Task: estimate the r²SCAN+rVV10 result for 2H-AgGaO2.
Answer: volume 11.8 Å³ per atom
Experiment gives AgGaO2 (Pna21) a volume of 13.59 Å³/atom (293 K, diffraction).

Task: estimate the r2SCAN result for F6HgLiRb2 in Fm-3m.
Answer: net magnetic moment 0.10 μB per atom

Q: What does r²SCAN's harmonic phonons, and in part a learned potential's expansion of a structure that it relaxed and DFT didn't give for Zn2PtO4 in Imma?
A: The zero-point shift of the gap, with r2SCAN's phonons is -222 meV, the shift of the gap at 300 K from the static crystal's, with r2SCAN's phonons is -269 meV and the change of the gap with temperature near 300 K, with r2SCAN's phonons is -0.327 meV/K.

Q: What does r²SCAN+U, with independent particles give for Cu2NbO6Ta in C2/m (gap: own, wavelength: 193, period: 100, width: 30, height: 150)?
A: The film's refractive index n at 193 nm is 2.02 and the film's extinction coefficient k at 193 nm is 1.33.

Task: estimate the Boltzmann equation in PET-MAD, on a structure that the potential relaxed and DFT didn't result for Be2CuGaSe4 in I-4 (temperature: 300).
Answer: share of the lattice thermal conductivity that is tunnelling between modes at 300 K by the Boltzmann equation in a learned potential 0.63 %, share of the heat-carrying phonons' scattering that is by four-phonon collisions at 300 K by the Boltzmann equation in a learned potential 8.9 %, free path beyond which half of the heat is carried at 300 K by the Boltzmann equation in a learned potential 204.7 nm, lattice thermal conductivity along a at 300 K by the Boltzmann equation in a learned potential 12.95 W/(m K), lattice thermal conductivity along b at 300 K by the Boltzmann equation in a learned potential 12.95 W/(m K) and lattice thermal conductivity along c at 300 K by the Boltzmann equation in a learned potential 11.33 W/(m K)

Task: estimate the r2SCAN result for tialite (Al2O5Ti).
Answer: density 3.72 g/cm³, energy above competing phases 23 meV/atom and cohesive energy 6.55 eV/atom
Measurements on it find a density of 3.702 g/cm³.

Task: estimate the vdW-DF-cx result for 3R-CS2Ta2.
Answer: density 9.28 g/cm³, energy above competing phases 17 meV/atom and states at Fermi level 0.27 per eV per atom

Task: estimate the r²SCAN, for the best-conducting or the mean polarisation result for Y3GeS2 in Immm (remark: above a zero of ε1 at 1.33 eV that is too damped to count).
Answer: energy of the lowest plasmon for the best-conducting or the mean polarisation 16.89 eV

Task: estimate the r²SCAN+U result for CuORb in I4/mmm.
Answer: shear modulus 12 GPa and Young's modulus 32 GPa

Q: What does r2SCAN give for a (001)-oriented surface of La2O7Pb4 in P-1?
A: The surface energy is 0.07 J/m².

Task: estimate the r2SCAN result for C3Si in P42/nmc.
Answer: net magnetic moment 0.00 μB per atom

Q: What does r2SCAN give for KMoS in P63/m?
A: The volume is 35.6 Å³ per atom.

Q: What does r2SCAN give for NTc7 in R-3?
A: The density is 11.01 g/cm³, the energy above competing phases is 27 meV/atom, the cohesive energy is 6.15 eV/atom and the states at Fermi level is 0.77 per eV per atom.

Q: What does r2SCAN give for a (114)-oriented surface of As2Be3Se2Si in P-4m2?
A: The ionization potential is 5.72 eV.

Task: estimate the PBEsol result for C4MoReW2 in Amm2.
Answer: net magnetic moment 0.00 μB per atom

Task: estimate the r²SCAN+rVV10 result for a (51-4)-oriented surface of BiS2 in C2/m.
Answer: surface energy 0.44 J/m²

Q: What does r²SCAN+rVV10 give for GaLiSb2 in Pca21?
A: The density is 5.29 g/cm³, the energy above competing phases is 135 meV/atom and the cohesive energy is 2.78 eV/atom.

Q: What does HSE06 give for 6H-CSi in P63mc?
A: The static dielectric constant is 9.7.
Experimentally, it has a static permittivity of 10.32 (wurtzite, 6-layer polytype, listed c/a implies six-layer (6H) cell).

Task: estimate the Boltzmann equation in r²SCAN result for NiGa12O19 in R-3 (temperature: 300) (remark: without scattering by spins).
Answer: mean lattice thermal conductivity at 300 K by the Boltzmann equation in r2SCAN 7.60 W/(m K), lattice thermal conductivity in r2SCAN at 300 K in the worst direction 7.30 W/(m K) and ratio of the best direction's lattice thermal conductivity to the worst's at 300 K by the Boltzmann equation in r2SCAN 1.11

Q: What does a fit to the RPA's screening (on r²SCAN's bands) give for BrCaCl4NaSn in Cm?
A: The inverse range of the screening is 1.13 Å⁻¹.

Task: estimate the phonons alone in r²SCAN, at 300 K result for B4Mg3O in R-3m (spin-orbit: if heavy).
Answer: phonon-limited resistivity at 300 K 17.79 μΩ cm and mean free path of electrons at 300 K in r2SCAN, with any correction for spin-orbit coupling 10.5 nm

Q: What does Boltzmann equation in PET-OMat, on a structure that the potential relaxed and DFT didn't give for ClGaO4S in C2/c (temperature: 300)?
A: The mean lattice thermal conductivity at 300 K by the Boltzmann equation in a learned potential is 1.70 W/(m K), the lattice thermal conductivity in its best direction at 300 K by the Boltzmann equation in a learned potential is 2.17 W/(m K), the lattice thermal conductivity in its worst direction at 300 K by the Boltzmann equation in a learned potential is 1.26 W/(m K), the ratio of the best direction's lattice thermal conductivity to the worst's at 300 K by the Boltzmann equation in a learned potential is 1.72, the mean lattice thermal conductivity with one isotope of each element at 300 K by the Boltzmann equation in a learned potential is 1.71 W/(m K) and the mean width of the phonons, as a share of their frequency, at 300 K by the Boltzmann equation in a learned potential is 5.53 %.

Task: estimate the r²SCAN+U result for Nb2O3Ti in P4/mmm.
Answer: shear modulus 146 GPa and Young's modulus 367 GPa

Q: What does HSE06 give for Ba3Ge2N6Sr2 in C2/c?
A: The computed least direct gap is 2.53 eV, the density is 5.49 g/cm³ and the energy above competing phases is -14 meV/atom.

Q: What does Boltzmann transport at a constant relaxation time (r²SCAN's bands fitted to HSE06's, without spin-orbit coupling) give for BiRhTe in P213 (temperature: 600, bands: hse06, doping: 19)?
A: The Seebeck coefficient with 10¹⁹ electrons per cm³ at 600 K from the bands alone is -137 μV/K, the conductivity mass with 10¹⁹ electrons per cm³ at 600 K is 0.84 mₑ, the complexity factor with 10¹⁹ electrons per cm³ at 600 K is 3.5, the peak power factor with electrons at 600 K for 10 fs is 48.7 μW/(cm K²), the peak power factor with electrons at 600 K for 10 fs along the best axis is 48.7 μW/(cm K²) and the ratio of the best axis's peak power factor with electrons at 600 K to the worst axis's at that doping is 1.0.

Q: What does r2SCAN give for Ge4O18Si5 in C2?
A: The computed band gap is 5.35 eV.

Task: estimate the r2SCAN result for AlMgP3Si in C222.
Answer: bulk modulus 83 GPa

Q: What does r²SCAN+U give for a (110)-oriented surface of pyrochlore Lu2Mn2O7 (remark: may be polar)?
A: The surface energy is 1.70 J/m².

Task: estimate the r²SCAN+rVV10 result for SnGeTe2 in R3m.
Answer: volume 29.5 Å³ per atom

Q: What does r2SCAN give for BeGaBO4 in R-3?
A: The volume is 8.9 Å³ per atom.

Task: estimate the HSE06, with r²SCAN's spin-orbit correction result for rock-salt BaO in Fm-3m (wavelength: 248, thickness: 2000, diameter: 80, bias: 5, gap: HSE06, bands: semilocal, permittivity: 34) (remark: with an input set by hand).
Answer: computed band gap in the photodiode 3.26 eV

Q: What does r²SCAN+rVV10 give for calcite-type BO3Sc?
A: The formation energy is -3.32 eV per atom.